Calculated properties

Q: What does GFN1-xTB (tight binding) give for orthorhombic C2Ge2NbSi3 (Amm2) (remark: doubtful: it relaxed to a cell whose proportions differ from the given one's by over 8%; without LO-TO splitting)?
A: The top optical phonon is 865 cm-1.

Q: What does PBE give for hexagonal C2NbTa (P-6m2)?
A: The volume is 11.2 Å³/atom.

Measurements on Ba2CoO6W (Fm-3m) find a volume of 13.30 Å³/atom (diffraction).
Task: estimate the PBEsol result for double perovskite Ba2CoO6W.
Answer: volume 12.9 Å³/atom

Q: What does MACE-MPA-0 (machine-learned potential) give for tetragonal GeO8SiSn2 (I-4) (remark: without LO-TO splitting)?
A: The top optical phonon is 822 cm-1.

Task: estimate the vdW-DF-C09 result for hexagonal CuLuSn (P6_3mc).
Answer: density of states within about 0.2 eV of the Fermi level 0.157 states/eV per atom

Task: estimate the rVV10 result for L12 NbRu3 (at p = 10 GPa).
Answer: density of states within about 0.2 eV of the Fermi level 1.129 states/eV per atom and mean Fermi velocity 4.837 10⁵ m/s

Q: What does SevenNet-0+D3(BJ) (machine-learned potential) give for KBiSn2O6 (Amm2) (-2% uniaxial strain along [010])?
A: The volume is 13.8 Å³/atom.

Task: estimate the MACE-MPA-0 (machine-learned potential) result for CaIn2 (P63/mmc).
Answer: volume 27.2 Å³/atom